{"compound": "Cd5Hg3S7Se", "space_group": "R3m", "method": "PET-MAD-S 1.6 (machine-learned potential)", "formation energy [eV per atom]": -0.6}
{"compound": "ordered Mo0.25W0.75", "space_group": "Fm-3m", "system": "keeping the Nb3Mo lattice", "method": "r2SCAN meta-GGA", "density of states N(E) averaged over approximately EF ± 0.2 eV [states/eV per atom]": 0.486}
{"compound": "wurtzite InN", "space_group": "P63mc", "method": "DFT (PBEsol)", "formation energy [eV per atom]": 0.0, "experimental value": "formation enthalpy = -17 kJ/mol"}
{"compound": "beta-WC", "method": "DFT (PBEsol)", "remark": "doubtful", "average band velocity magnitude at EF [10⁵ m/s]": 7.515}
{"compound": "Mg4Bi2Se", "space_group": "P4/mmm", "method": "PET-OMat-S (machine-learned potential)", "wavenumber of the lowest-lying optical phonon at the Brillouin zone centre (negative if imaginary) [cm⁻¹]": -114.5}
{"compound": "Li2Ni2Ge2O7", "space_group": "Ama2", "method": "PBE+U", "unit-cell parameter a [Å]": 13.97, "b-axis length [Å]": 9.562, "length of lattice vector c [Å]": 5.185}
{"compound": "WMoSeTe3", "space_group": "P3m1", "system": "biaxially strained by -0.5% in the (0001) plane", "method": "rev-vdW-DF2", "remark": "doubtful", "reciprocal of the direction-averaged inverse hole effective mass [mₑ]": 1.619}
{"compound": "GeBi2S2Te2", "space_group": "R3m", "method": "DFT-LDA", "average volume per atom [Å³/atom]": 26}
{"compound": "NbZrGe2O8", "space_group": "P-4m2", "method": "DFT (PBEsol)", "unit-cell parameter a [Å]": 3.460, "length of lattice vector c [Å]": 10.54, "density [g/cc]": 6.018, "average nearest-neighbor distance ⟨dNN⟩ [Å]": 1.947, "shortest O nearest-neighbour distance [Å]": 1.902, "maximum first-shell O–neighbour separation r_max [Å]": 1.998}
{"compound": "YPbPS", "space_group": "P4/mmm", "system": "+2.4% (001) biaxial strain, out-of-plane dimension fixed", "method": "AM05", "density of states N(E) averaged over approximately EF ± 0.2 eV [states/eV per atom]": 0.072}
{"compound": "SiC", "space_group": "P-6m2", "method": "DFT (PBEsol)", "average volume per atom [Å³/atom]": 9, "experimental value": "SiC (R3m): volume = 10.33 Å³/atom (diffraction)"}
{"compound": "MoWO5", "space_group": "Cmmm", "method": "DFT (PBE)", "remark": "doubtful: it includes the strain energy of another functional's geometry", "energy relative to the I4mm ordering [meV atom⁻¹]": -5.854}
{"compound": "C3Si", "space_group": "P6_3mc", "method": "PET-OMat-S (machine-learned potential)", "wavenumber of the lowest-lying optical phonon at the Brillouin zone centre (negative if imaginary) [cm⁻¹]": 203.4}
{"compound": "ordered Ga0.5Al0.5N", "space_group": "P3m1", "method": "DFT (PBE)", "unit-cell parameter a [Å]": 3.174, "length of lattice vector c [Å]": 10.28, "density [g/cc]": 4.617, "average nearest-neighbor distance ⟨dNN⟩ [Å]": 1.926, "shortest N nearest-neighbour distance [Å]": 1.910, "maximum first-shell N–neighbour separation r_max [Å]": 1.987}
{"compound": "MgSnS3", "space_group": "P1", "method": "DFT (PBEsol)", "remark": "doubtful: it relaxed to a cell whose proportions differ from the given one's by over 8%", "electron effective mass m* [mₑ]": 0.17}
{"compound": "K4CdP2", "space_group": "R-3m", "system": "[11-20] axis strained uniaxially by -0.8%", "method": "HSE06@PBE", "calculated Eg [eV]": 1.5}
{"compound": "Fe3CoB4", "space_group": "Imm2", "system": "[100] axis strained uniaxially by -0.5%", "method": "MACE-MPA-0 (machine-learned potential)", "average volume per atom [Å³/atom]": 8}
{"compound": "CdZnV4O8", "space_group": "F-43m", "method": "SevenNet-l3i5 (machine-learned potential)", "incompressibility [GPa]": 145}
{"compound": "WSeTe", "space_group": "P-6m2", "system": "biaxially strained by +2% in the (0001) plane", "method": "GLLB-SC", "reciprocal of the direction-averaged inverse hole effective mass [mₑ]": 0.558}
{"compound": "YAlO3", "space_group": "I4/mcm", "method": "AM05", "average volume per atom [Å³/atom]": 10, "experimental value": "YAlO3 (P63/mmc): volume = 12.34 Å³/atom (diffraction)"}
{"compound": "β-InSe", "space_group": "P63/mmc", "method": "rev-vdW-DF2", "average volume per atom [Å³/atom]": 31}
{"compound": "Cu3Ni3In2Sb2", "space_group": "Pmm2", "method": "DFT (PBEsol)", "average volume per atom [Å³/atom]": 16}
{"compound": "MgSiO3", "space_group": "R3c", "method": "DFT (PBEsol)", "unit-cell parameter a [Å]": 4.846, "length of lattice vector c [Å]": 12.42, "density [g/cc]": 3.960, "average nearest-neighbor distance ⟨dNN⟩ [Å]": 1.811, "experimental value": "MgSiO3 (enstatite (orthorhombic), Pbca): density = 3.18 g/cm³ (synthetic)"}
{"compound": "NbMoCN", "space_group": "P3m1", "method": "DFT (PBE)", "remark": "doubtful: it includes the strain energy of another functional's geometry", "formation energy [eV per atom]": -0.5}